{"formula": "W2GeSiO8", "sg": "Pmmm, orthorhombic", "xc": "DFT (LDA)", "density of states within about 0.4 eV of the Fermi energy [states/eV per atom]": 0.297}
{"formula": "gallium orthophosphate (GaPO4)", "sg": "I-4, tetragonal", "xc": "DFT (r2SCAN)", "V/N [A^3/atom]": 14.9, "experimental value": "GaPO4 (P3121): volume 12.60 Å³/atom (173 K, diffraction)"}